Benchmark for AgPdZr2F11 (C2/m)

Volume
- experiment: 15.31 Å³/atom (diffraction)
- calculated, r2SCAN: 15.51 Å³/atom